Simulation summary

monoclinic Sc5InN6 [P2/m, No. 10], uniaxially strained by -1% along [010] by PBE -> lattice constant a 5.588 Å, lattice constant b 3.190 Å, lattice constant c 7.887 Å, density 5.003 g/cm³, mean distance to the nearest neighbour 2.246 Å, shortest distance from N to its first shell of neighbours 2.222 Å
CeAlGe [I41md] by PBEsol -> lattice constant a 4.193 Å, lattice constant c 14.73 Å, density 6.148 g/cm³, mean distance to the nearest neighbour 2.692 Å, shortest distance from Al to its first shell of neighbours 2.437 Å, longest distance from Al to its first shell of neighbours 2.440 Å [experimental value: a = 4.29, c = 14.74 Å (body-centred tetragonal, powder X-ray diffraction)]
rhombohedral ordered LiTa0.5Nb0.5O3 [R3, No. 146], (0001) in-plane biaxial strain of +1.2% by PBE -> lattice constant a 5.313 Å, lattice constant c 14.41 Å, density 5.427 g/cm³, mean distance to the nearest neighbour 1.972 Å, shortest distance from Li to its first shell of neighbours 2.173 Å, longest distance from Li to its first shell of neighbours 2.353 Å
cubic KMnH3 [Pm-3m, No. 221], magnetic ordering: ferromagnetic by PBEsol -> lattice constant a 3.797 Å, density 2.945 g/cm³, mean distance to the nearest neighbour 2.056 Å
rhombohedral Hf2Zr3CN4 [R-3m, No. 166], (0001) in-plane biaxial strain of -1% by r2SCAN -> lattice constant a 3.209 Å, lattice constant c 40.00 Å, density 9.758 g/cm³, mean distance to the nearest neighbour 2.276 Å, shortest distance from N to its first shell of neighbours 2.275 Å, longest distance from N to its first shell of neighbours 2.298 Å
AgMnZrO4 [Imma] by PBE+U -> lattice constant a 5.997 Å, lattice constant b 6.519 Å, lattice constant c 9.664 Å
tetragonal Ba3HfZr2O9 [P4/mmm, No. 123], under 3 GPa pressure by PBEsol -> lattice constant a 4.154 Å, lattice constant c 12.46 Å, density 7.078 g/cm³, mean distance to the nearest neighbour 2.245 Å, mean distance from the Zr site to its 6 nearest neighbours 2.080 Å
tiemannite (HgSe) by PBEsol -> lattice constant a 6.133 Å, density 8.048 g/cm³, mean distance to the nearest neighbour 2.656 Å, shortest distance from Hg to its first shell of neighbours 2.656 Å, longest distance from Hg to its first shell of neighbours 2.656 Å [experimental value: a = 6.08 Å, density = 8.266 g/cm³ (tiemannite)]
rhombohedral Os2CdZn4Ga [R-3m, No. 166] by PBE -> lattice constant a 4.382 Å, lattice constant c 21.56 Å, density 11.45 g/cm³, mean distance to the nearest neighbour 2.649 Å
orthorhombic Ba3B2As4 [P212121, No. 19], (010) in-plane biaxial strain of -2% by PBEsol -> lattice constant a 4.671 Å, lattice constant b 13.70 Å, lattice constant c 16.55 Å, density 4.600 g/cm³, mean distance to the nearest neighbour 2.294 Å, shortest distance from As to its first shell of neighbours 1.862 Å
FePt2Ni [P4/mmm] by PBE -> lattice constant a 2.717 Å, lattice constant c 7.418 Å, density 15.30 g/cm³, mean distance to the nearest neighbour 2.669 Å [experimental value: a = 3.871, c = 3.635 Å (ferronickelplatinum), density = 15.39 g/cm³ (ferronickelplatinum, calculated from X-ray cell)]
ZrTiSn2 [Pmn21], -2.25% biaxial strain in the (010) plane by r2SCAN -> lattice constant a 4.142 Å, lattice constant b 7.496 Å, lattice constant c 5.486 Å, density 7.340 g/cm³, mean distance to the nearest neighbour 2.801 Å, shortest distance from Zr to its first shell of neighbours 2.864 Å
monoclinic LuScSi2O7 [C2, No. 5] by PBE -> lattice constant a 6.685 Å, lattice constant b 8.732 Å, lattice constant c 4.740 Å, density 4.767 g/cm³, mean distance to the nearest neighbour 1.737 Å, β of the conventional cell 102.2 °
orthorhombic Pb2SnS2Se [Imm2, No. 44] by PBEsol -> lattice constant a 4.173 Å, lattice constant b 5.925 Å, lattice constant c 12.54 Å, density 7.241 g/cm³, mean distance to the nearest neighbour 2.916 Å, shortest distance from S to its first shell of neighbours 2.875 Å
ErZr2NbNi8 [R3m] by PBE -> lattice constant a 4.927 Å, lattice constant c 24.05 Å
orthorhombic ordered NbAs0.5P0.5 [Imm2, No. 44], uniaxially strained by -0.75% along [001] by PBEsol -> lattice constant a 3.360 Å, lattice constant b 3.411 Å, lattice constant c 11.36 Å, density 7.441 g/cm³, mean distance to the nearest neighbour 2.539 Å, shortest distance from As to its first shell of neighbours 2.586 Å
rhombohedral InPbS [R-3m, No. 166], under 2 GPa pressure by rev-vdW-DF2 -> lattice constant a 3.689 Å, lattice constant c 42.06 Å, density 7.116 g/cm³, mean distance to the nearest neighbour 2.668 Å, shortest distance from Pb to its first shell of neighbours 2.995 Å, longest distance from Pb to its first shell of neighbours 2.995 Å
trigonal Ga2AlN3 [P3m1, No. 156] by PBEsol -> lattice constant a 3.152 Å, lattice constant c 7.719 Å, density 5.212 g/cm³, mean distance to the nearest neighbour 1.918 Å, shortest distance from N to its first shell of neighbours 1.889 Å, longest distance from N to its first shell of neighbours 1.958 Å
orthorhombic GeSi2N4 [Imma, No. 74], uniaxially strained by +1.2% along [100] by PBEsol -> lattice constant a 5.651 Å, lattice constant b 5.607 Å, lattice constant c 7.879 Å, density 4.918 g/cm³, mean distance to the nearest neighbour 1.831 Å, shortest distance from Si to its first shell of neighbours 1.787 Å
tetragonal MgGeSi2N4 [I-4, No. 82] by PBE -> lattice constant a 4.849 Å, lattice constant c 7.920 Å, density 3.730 g/cm³, mean distance to the nearest neighbour 1.881 Å
trigonal ordered Ga0.5Al0.5N [P3m1, No. 156], under 20 GPa pressure by LDA -> lattice constant a 3.042 Å, lattice constant c 4.920 Å, density 5.253 g/cm³, mean distance to the nearest neighbour 1.845 Å, mean distance from the N site to its 4 nearest neighbours 1.857 Å
1T-TaS2 [P-3m1, No. 164] by PBE+D3(BJ) -> lattice constant a 3.328 Å, lattice constant c 5.783 Å, density 7.338 g/cm³, mean distance to the nearest neighbour 2.466 Å, shortest distance from Ta to its first shell of neighbours 2.466 Å, longest distance from Ta to its first shell of neighbours 2.466 Å [experimental value: a = 3.35, c = 5.9 Å (1T), density = 7.1 g/cm³ (1s, pycnometry)]
monoclinic ordered ZnGe0.5Si0.5N2 [P21, No. 4], (001) in-plane biaxial strain of -0.5% by LDA -> lattice constant a 5.280 Å, lattice constant b 5.040 Å, lattice constant c 6.294 Å, density 5.701 g/cm³, mean distance to the nearest neighbour 1.827 Å, shortest distance from N to its first shell of neighbours 1.740 Å
monoclinic YScSi2O7 [C2, No. 5] by PBEsol -> lattice constant a 6.689 Å, lattice constant b 8.673 Å, lattice constant c 4.695 Å, density 3.759 g/cm³, mean distance to the nearest neighbour 1.731 Å, β of the conventional cell 101.6 °